At the DFT (r2SCAN) level, the sodium lithium copper chloride NaLiCu2Cl4 (I-42m) shows an energy above hull of 65 meV/atom, a cohesive energy of 3.23 eV/atom and a density of 2.89 g/cm³.

According to DFT (r2SCAN), La3Mg2Ga9 intermetallic (Immm) (remark: metallic, and in good metals electrons carry most of the heat) has a bulk over shear modulus of 1.53, a longitudinal sound speed of 4.51 km/s, a transverse sound speed of 2.67 km/s, a mean sound speed of 2.95 km/s, a Debye temperature of 319 K and a minimum lattice thermal conductivity of 0.72 W/(m K).

According to DFT (r2SCAN), TiPd8Al2 intermetallic (C2/m) has a mean Bader charge (Ti) of 1.58 e, a mean Bader charge (Pd) of -0.68 e and a mean Bader charge (Al) of 1.92 e.

According to DFT (r2SCAN), SrCa2Pd6PtB2 (R-3m) has an absorption of a small sphere in water (400 to 700 nm) of 22 μm²/μm³ and an absorption of a small sphere in water (700 to 1350 nm) of 4.8 μm²/μm³.

According to DFT (r2SCAN), LaZnPO (P4/nmm) has a hole mass (in the ab plane) of 0.38 m_e and a hole mass (along c) of 2.6 m_e.

According to hybrid DFT (HSE06), AgMn(SO4)2 (C2/m) has a calculated least direct gap of 1.84 eV.

At the DFT (r2SCAN) level, Ca3Au2Ga intermetallic (P4/mmm) shows a reflectance (450 nm) of 46 %, a reflectance (550 nm) of 49 %, a reflectance (633 nm) of 69 % and a reflectance (650 nm) of 73 %.

At the DFT (r2SCAN) level, MgMn2Au9 intermetallic (P4/mmm) shows a calculated band gap of 0.00 eV.

According to DFT (r2SCAN), Hf4Ni2Al5 intermetallic (P2/m) has a mean Bader charge (Hf) of 1.25 e, a mean Bader charge (Ni) of -1.82 e and a mean Bader charge (Al) of -0.28 e.

According to r²SCAN+U, Ca2Co2O5 (Ima2) has a volume of 11.9 Å³ per atom. When Ca2Co2O5 (Pbcm) is measured, the volume is 12.01 Å³/atom (300 K, diffraction).

According to r²SCAN+rVV10, C12H12N4O7 (P21) has a volume of 9.2 Å³ per atom.

According to r²SCAN+rVV10, the 121Sb Mössbauer effect in Ba6Sb2N (Cmce) has an isomer shift against InSb (Sb) of 1.12 mm/s, a quadrupole coupling (Sb) of -2.70 mm/s, a field gradient Vzz (Sb) of 6.17 ×10²¹ V/m² and a field gradient's asymmetry (Sb) of 0.63.

According to DFT (r2SCAN), Mg7Zr2 (P-31m) has a magnetic moment of 0.27 μB per atom.

At the DFT (r2SCAN) level, LaRh2Bi intermetallic (Pnma) shows an interband ε2 (3 eV) of 13 and an interband ε2 (5 eV) of 9.8.

According to DFT (r2SCAN), Ti3Zn2In2 intermetallic (Cmmm) has a shear modulus of 67.4 GPa, a Young's modulus of 166 GPa, a Poisson ratio of 0.23, a density of 6.89 g/cm³, a hydrostatic bulk modulus of 103 GPa and a universal anisotropy index of 0.16.

At the r²SCAN+rVV10 level, the potassium sodium neptunium selenide KNa2Np3Se6 (C2/m) shows a formation energy of -1.75 eV per atom.